{"formula": "SrLa3Si4", "sg": "Amm2", "xc": "r²SCAN", "volume per atom [Å^3/atom]": 26.4}
{"formula": "TlSnPTe", "sg": "Cmc21", "xc": "r2SCAN+rVV10", "volume per atom [Å^3/atom]": 30.4}
{"formula": "zinc-blende LiI", "xc": "r2SCAN+rVV10", "volume per atom [Å^3/atom]": 32.1, "experimental value": "LiI (Fm-3m): volume 27.00 Å³/atom (diffraction)"}
{"formula": "ZrBeB", "sg": "P-6m2", "xc": "r2SCAN+rVV10", "volume per atom [Å^3/atom]": 11.7}
{"formula": "hexagonal BaTaS3", "sg": "P63/mmc, no. 194", "xc": "vdW-DF-cx", "volume per atom [Å^3/atom]": 22.6, "experimental value": "volume 23.31 Å³/atom (diffraction)"}
{"formula": "scheelite-type NaIO4", "sg": "I41/a", "xc": "r²SCAN", "volume per atom [Å^3/atom]": 13.8, "experimental value": "volume 14.18 Å³/atom (diffraction)"}
{"formula": "tetragonal Cs2InF5", "sg": "P4/mmm, no. 123", "xc": "r²SCAN", "volume per atom [Å^3/atom]": 23.6}
{"formula": "LiAuAs2I8", "sg": "P1", "xc": "r²SCAN", "volume per atom [Å^3/atom]": 39.4}
{"formula": "tetragonal LaIrC", "sg": "P42/mmc, no. 131", "xc": "r²SCAN", "volume per atom [Å^3/atom]": 19.1}
{"formula": "NaAcS2", "sg": "R-3m", "xc": "r²SCAN", "volume per atom [Å^3/atom]": 27.5}
{"formula": "cubic K3Bi", "sg": "Fm-3m", "xc": "r²SCAN", "volume per atom [Å^3/atom]": 39.8, "experimental value": "K3Bi (P63/mmc): volume 45.17 Å³/atom (diffraction)"}
{"formula": "rhombohedral FrBiF6", "sg": "R-3, no. 148", "xc": "GGA-PBEsol", "volume per atom [Å^3/atom]": 20.2}
{"formula": "monoclinic Lu2GeS4", "sg": "C2/m, no. 12", "xc": "r2SCAN+rVV10", "volume per atom [Å^3/atom]": 23.0}
{"formula": "orthorhombic Rb2ZrSF4", "sg": "Immm, no. 71", "xc": "r2SCAN+rVV10", "volume per atom [Å^3/atom]": 21.0}
{"formula": "rhombohedral CdSnO3", "sg": "R3c, no. 161", "xc": "r²SCAN", "volume per atom [Å^3/atom]": 12.4}
{"formula": "YIrSn", "sg": "P-62m", "xc": "r2SCAN+rVV10", "volume per atom [Å^3/atom]": 20.8}